Q: What does r²SCAN give for Sc<sub>4</sub>ZrC<sub>4</sub> (space group I4/m)?
A: The density is 4.063 g/cm³, the mean distance to the nearest neighbour is 2.247 Å, the lattice constant a is 7.490 Å, the lattice constant c is 4.649 Å and the mean distance from the C site to its 6 nearest neighbours is 2.335 Å.

Task: estimate the r²SCAN result for BaNbCuAs<sub>2</sub> (space group I-4m2).
Answer: density 6.463 g/cm³, mean distance to the nearest neighbour 2.722 Å, lattice constant a 4.061 Å, lattice constant c 13.82 Å and mean distance from the Cu site to its 4 nearest neighbours 2.537 Å

Q: What does r²SCAN give for NaMgP (space group P-6m2)?
A: The density is 1.819 g/cm³, the mean distance to the nearest neighbour is 2.754 Å, the lattice constant a is 4.255 Å, the lattice constant c is 4.557 Å and the mean distance from the Mg site to its 3 nearest neighbours is 2.456 Å.

Task: estimate the r²SCAN result for Lu<sub>2</sub>BiPO<sub>8</sub> (space group C2).
Answer: density 8.430 g/cm³, mean distance to the nearest neighbour 1.855 Å, lattice constant a 7.109 Å, lattice constant b 11.05 Å, lattice constant c 4.882 Å and β of the conventional cell 132.5 °

Q: What does r²SCAN give for Sc<sub>3</sub>Pt<sub>2</sub>Zn (space group P4/mmm)?
A: The density is 9.138 g/cm³, the mean distance to the nearest neighbour is 2.843 Å, the lattice constant a is 3.331 Å, the lattice constant c is 9.668 Å and the mean distance from the Zn site to its 14 nearest neighbours is 3.060 Å.

Q: What does r²SCAN give for Hf<sub>5</sub>Al (space group Cmmm)?
A: The density is 12.12 g/cm³, the mean distance to the nearest neighbour is 3.071 Å, the lattice constant a is 4.378 Å, the lattice constant b is 13.21 Å, the lattice constant c is 4.355 Å and the mean distance from the Hf site to its first shell of neighbours is 3.256 Å.

Task: estimate the r²SCAN result for Pd<sub>2</sub>InGa (space group P4/mmm).
Answer: density 10.32 g/cm³, mean distance to the nearest neighbour 2.696 Å, lattice constant a 3.095 Å, lattice constant c 6.677 Å and mean distance from the Ga site to its 8 nearest neighbours 2.634 Å

Q: What does r²SCAN+D3(BJ) give for InPS<sub>3</sub> (space group Cmc2<sub>1</sub>)?
A: The density is 3.864 g/cm³, the mean distance to the nearest neighbour is 2.347 Å, the lattice constant a is 3.649 Å, the lattice constant b is 18.55 Å, the lattice constant c is 6.146 Å and the mean distance from the P site to its 3 nearest neighbours is 2.267 Å.

Q: What does r²SCAN give for AlSe (space group Fm-3m)?
A: The density is 4.375 g/cm³, the mean distance to the nearest neighbour is 2.719 Å, the lattice constant a is 5.439 Å and the mean distance from the Al site to its 6 nearest neighbours is 2.719 Å.

Task: estimate the r²SCAN result for SrPtGa<sub>2</sub> (space group R-3m).
Answer: density 7.876 g/cm³, mean distance to the nearest neighbour 2.745 Å, lattice constant a 4.311 Å, lattice constant c 16.59 Å and mean distance from the Ga site to its 6 nearest neighbours 2.678 Å

Q: What does r²SCAN give for Sc<sub>4</sub>As<sub>3</sub>Te (space group Cmmm)?
A: The density is 5.099 g/cm³, the mean distance to the nearest neighbour is 2.735 Å, the lattice constant a is 7.910 Å, the lattice constant b is 11.14 Å, the lattice constant c is 3.932 Å and the mean distance from the Te site to its 6 nearest neighbours is 2.897 Å.

Q: What does HSE06 give for Pb<sub>4</sub>GeSe<sub>3</sub>Te<sub>2</sub> (space group R3m)?
A: The density is 7.772 g/cm³, the mean distance to the nearest neighbour is 3.066 Å, the lattice constant a is 4.375 Å, the lattice constant c is 53.88 Å and the mean distance from the Ge site to its 6 nearest neighbours is 2.919 Å.

Q: What does r²SCAN give for Y<sub>4</sub>PNS<sub>2</sub> (space group P2/m)?
A: The density is 4.827 g/cm³, the mean distance to the nearest neighbour is 2.624 Å, the lattice constant a is 6.620 Å, the lattice constant b is 3.803 Å, the lattice constant c is 6.716 Å and the β of the conventional cell is 109.0 °.

Q: What does r²SCAN give for CrFeB<sub>2</sub> (space group Amm2)?
A: The density is 6.540 g/cm³, the mean distance to the nearest neighbour is 1.978 Å, the lattice constant a is 2.948 Å, the lattice constant b is 2.922 Å, the lattice constant c is 7.629 Å and the mean distance from the Cr site to its 7 nearest neighbours is 2.167 Å.

Q: What does PBEsol give for HgTe (space group Pmmn)?
A: The density is 7.257 g/cm³, the mean distance to the nearest neighbour is 2.790 Å, the lattice constant a is 4.601 Å, the lattice constant b is 14.44 Å, the lattice constant c is 6.783 Å and the mean distance from the Te site to its 4 nearest neighbours is 2.851 Å.
In the lab, HgTe (F-43m) shows a density of 8.079 g/cm³ (single crystal, 290 K).

Q: What does r²SCAN give for WPd<sub>4</sub> (space group I4/m)?
A: The density is 13.68 g/cm³, the mean distance to the nearest neighbour is 2.714 Å, the lattice constant a is 6.215 Å, the lattice constant c is 3.831 Å and the mean distance from the Pd site to its 12 nearest neighbours is 2.760 Å.

Q: What does r²SCAN give for Nb<sub>2</sub>Ru (space group P-3m1)?
A: The density is 9.709 g/cm³, the mean distance to the nearest neighbour is 2.748 Å, the lattice constant a is 4.526 Å, the lattice constant c is 5.532 Å and the mean distance from the Nb site to its 14 nearest neighbours is 2.955 Å.

Task: estimate the r²SCAN result for ScPdSn (space group F-43m).
Answer: density 6.909 g/cm³, mean distance to the nearest neighbour 2.762 Å, lattice constant a 6.380 Å and mean distance from the Pd site to its 8 nearest neighbours 2.762 Å

Q: What does HSE06 give for BaSe<sub>2</sub> (space group C2/c)?
A: The density is 4.857 g/cm³, the mean distance to the nearest neighbour is 2.695 Å, the lattice constant a is 9.774 Å, the lattice constant b is 4.977 Å, the lattice constant c is 9.394 Å and the β of the conventional cell is 117.9 °.
When it is measured, the density is 4.94 g/cm³ (ThC2 type, X-ray diffraction) and a = 9.82, b = 4.929, c = 9.335 Å (powder, Guinier X-ray diffraction, on the paper's own axes).

Q: What does r²SCAN give for Y<sub>2</sub>AlInO<sub>6</sub> (space group Cm)?
A: The density is 5.405 g/cm³, the mean distance to the nearest neighbour is 2.002 Å, the lattice constant a is 6.090 Å, the lattice constant b is 10.56 Å, the lattice constant c is 11.92 Å and the β of the conventional cell is 90.95 °.

Task: estimate the r²SCAN result for Al<sub>7</sub>NP<sub>3</sub>As<sub>3</sub> (space group R3m).
Answer: density 3.089 g/cm³, mean distance to the nearest neighbour 2.294 Å, lattice constant a 3.837 Å, lattice constant c 65.86 Å and mean distance from the Al site to its first shell of neighbours 2.351 Å

Q: What does r²SCAN give for MgHg<sub>3</sub>Se<sub>3</sub>Te (space group Pmm2)?
A: The density is 6.830 g/cm³, the mean distance to the nearest neighbour is 2.668 Å, the lattice constant a is 4.424 Å, the lattice constant b is 4.432 Å, the lattice constant c is 12.28 Å and the mean distance from the Hg site to its 4 nearest neighbours is 2.732 Å.

Task: estimate the r²SCAN result for Y<sub>4</sub>Te<sub>3</sub>Se<sub>3</sub>S (space group C2).
Answer: density 5.141 g/cm³, mean distance to the nearest neighbour 2.812 Å, lattice constant a 6.957 Å, lattice constant b 14.00 Å, lattice constant c 6.918 Å and β of the conventional cell 105.0 °

Task: estimate the r²SCAN result for Hg<sub>4</sub>PbSe<sub>4</sub>Te (space group Imm2).
Answer: density 7.398 g/cm³, mean distance to the nearest neighbour 2.729 Å, lattice constant a 4.460 Å, lattice constant b 4.528 Å, lattice constant c 32.30 Å and mean distance from the Pb site to its 4 nearest neighbours 3.035 Å